Calculated properties

Calculations on rhombohedral RbLi2InBr6 (R-3, rhombohedral) with r2SCAN+rVV10 yield a Li quadrupolar coupling magnitude of 0.0054 MHz, a highest nuclear quadrupole resonance frequency of lithium of 0.0027 MHz, a zz component of the In electric-field-gradient tensor in its principal axis system of 0.31 ×10²¹ V/m², an indium electric field gradient (EFG) asymmetry parameter of 0.00, an In quadrupolar coupling magnitude of 5.78 MHz and a highest nuclear quadrupole resonance frequency of indium of 0.964 MHz.
Calculations on trigonal P2TeO6F2 (P-3, trigonal) with r2SCAN+SOC yield a valence-band spin splitting of 0.00 meV, an α (VB spin splitting) of 0.00 eV Å, a Δ_SO (conduction band) of 0.79 eV, a conduction-band spin splitting of 0.00 meV and a conduction-band spin-splitting constant α of 0.00 eV Å.
With r2SCAN+U, we obtain for triclinic CuCrO3 (P-1, triclinic) a number of electrons in occupied 3d states per Cu atom of 9.2, a Cu 3d-band center vs. VBM (occupied states) of -3.87 eV, a number of electrons in occupied 3d states per Cr atom of 4.0, a Cr 3d-band center vs. VBM (occupied states) of -3.61 eV, a number of electrons in occupied 2p states per O atom of 4.9 and an O 2p-band center vs. VBM (occupied states) of -4.00 eV.
With r2SCAN+U+rVV10, we obtain for C2H14F2Fe2N2O10S2 (P-1) a Curie transition temperature of 11 K, a magnetic transition temperature from mean-field theory (MFT) of 66 K, a Weiss temperature θ_W of -66 K and a spin-wave bandwidth of 8.7 meV.
Calculations on tetragonal Sr2CuO2F2 (I4/mmm, tetragonal) with r2SCAN shifted to the HSE06 gap yield a lowest photon energy with direct absorption coefficient α_dir ≥ 1 μm⁻¹ of 3.79 eV, a calculated optical absorption onset relative to E_g of 0.86 eV, a lowest photon energy with direct absorption coefficient α_dir ≥ 10 μm⁻¹ of 3.79 eV, an α at 589 nm (direct transitions only) of 0.00 per μm and a theoretical maximum power conversion efficiency of a 0.5 μm thick solar cell from direct absorption of 0.2 %.
Calculations on monoclinic C14H12N4O3S (P2_1, monoclinic) with r2SCAN+rVV10 shifted to the HSE06 gap yield a refractive index extrapolated to infinite wavelength of 1.88, a high-frequency dielectric constant of 3.53, a real part of the complex refractive index at 589 nm of 1.95, a birefringence in the long-wavelength limit of 0.440, a birefringence value (Δn) at λ = 589 nm of 0.509 and a V_d of 14.
With DFT (r2SCAN), we obtain for triclinic Mn3Pd2Au4 (P-1, triclinic) a density of states at the Fermi level of 0.31 per eV per atom.
Calculations on orthorhombic RhPt2Zn8 (Immm, orthorhombic) with DFT (r2SCAN) yield an interband contribution to ε_2 at 3 eV of 12 and an interband contribution to ε_2 at 5 eV of 8.3.
Calculations on hexagonal Y10RuAl3 (P6_3/mmc, hexagonal) with DFT (r2SCAN) yield a number of interstitial electrons per formula unit of 0.88.
With DFT (r2SCAN), we obtain for trigonal Y2ScPd3 (P-3m1, trigonal) a cell volume per atom of 20.3 Å³/atom.
Calculations on Ca5Au6In (Immm) with DFT (r2SCAN) yield a density of states at the Fermi level with spin-orbit coupling of 0.43 per eV per atom.
Calculations on Zr5Rh3 (P63/mcm) with DFT (r2SCAN) yield an interband contribution to ε_2 at 0.5 eV of 96, an interband contribution to ε_2 at 0.75 eV of 51, an interband contribution to ε_2 at 1 eV of 42, an interband contribution to ε_2 at 1.25 eV of 39, an interband contribution to ε_2 at 1.5 eV of 34 and an interband contribution to ε_2 at 2 eV of 24.
Calculations on orthorhombic SbTe2 (Cmce, orthorhombic) with hybrid DFT (HSE06) yield a calculated energy gap including spin-orbit interaction of 0.00 eV.
With DFT (r2SCAN), we obtain for rhombohedral TmNpO4 (R-3m, rhombohedral) a formation enthalpy of -3.68 eV atom⁻¹.
Calculations on tetragonal Pd2AuGa (P4/mmm, tetragonal) with DFT (r2SCAN) yield a cell volume per atom of 15.3 Å³/atom.
Calculations on tetragonal MgZr2Ir9 (P4/mmm, tetragonal) with DFT (r2SCAN) yield a number of electrons in occupied 4d states per Zr atom of 3.1, an occupied Zr 4d band center relative to the Fermi level of -3.30 eV, a number of electrons in occupied 5d states per Ir atom of 8.0 and an occupied Ir 5d band center relative to the Fermi level of -3.04 eV.
With r2SCAN+rVV10, we obtain for Tl2SrZrSe4 (P2/m) a shortest Zr–Se distance of 2.68 Å, a shortest Sr–Se distance of 3.01 Å and a shortest Tl–Se distance of 3.15 Å.
Calculations on triclinic CaCrAmO4 (P-1, triclinic) with r2SCAN+U yield a shortest Cr–O distance of 1.93 Å, a shortest Am–O distance of 2.27 Å and a shortest Ca–O distance of 2.31 Å.
With DFT (r2SCAN), we obtain for tetragonal PuB4 (P4/mbm, tetragonal) a Pu 6d PDOS at E_F (states/eV/Pu atom) of 0.12, a Pu 5f PDOS at E_F (states/eV/Pu atom) of 1.23 and a B 2p PDOS at E_F (states/eV/B atom) of 0.029.
With DFT (r2SCAN), we obtain for orthorhombic YbNiGe2 (Immm, orthorhombic) a cell volume per atom of 17.4 Å³/atom. Experiment gives it a volume of 16.98 Å³/atom (293 K, diffraction).
Calculations on orthorhombic InBr (Cmcm, orthorhombic) with r2SCAN+rVV10 yield a G-modulus of 9.7 GPa, a tensile modulus of 25.2 GPa, a Poisson's coefficient ν of 0.30, a ρ of 5.20 g/cm3, a bulk modulus (K) of 21.3 GPa and a universal anisotropy factor A_U of 1.5. In experiments on it, the density is 4.96 g/cm³ (orthorhombic, 298 K).
Calculations on orthorhombic GePH (Cmc2_1, orthorhombic) with r2SCAN+rVV10 yield an effective hole mass for density of states calculations of 3.0 m₀, a valence band effective density of states N_v at 300 K of 1.3e+20 cm^-3 and a splitting of the top two valence bands of 0.37 eV.
With DFT (r2SCAN), we obtain for tetragonal LaIr2Si2 (P4/nmm, tetragonal) a mean imaginary part of the interband dielectric function from 800 to 2500 nm of 30.
With DFT (r2SCAN), we obtain for SrZnAs2 (I4/mmm) a zz component of the Sr electric-field-gradient tensor in its principal axis system of -0.55 ×10²¹ V/m², a strontium electric field gradient (EFG) asymmetry parameter of 0.00, a Sr quadrupolar coupling magnitude of 4.07 MHz, a highest nuclear quadrupole resonance frequency of strontium of 0.679 MHz, a zz component of the Zn electric-field-gradient tensor in its principal axis system of -0.98 ×10²¹ V/m² and a zinc electric field gradient (EFG) asymmetry parameter of 0.00.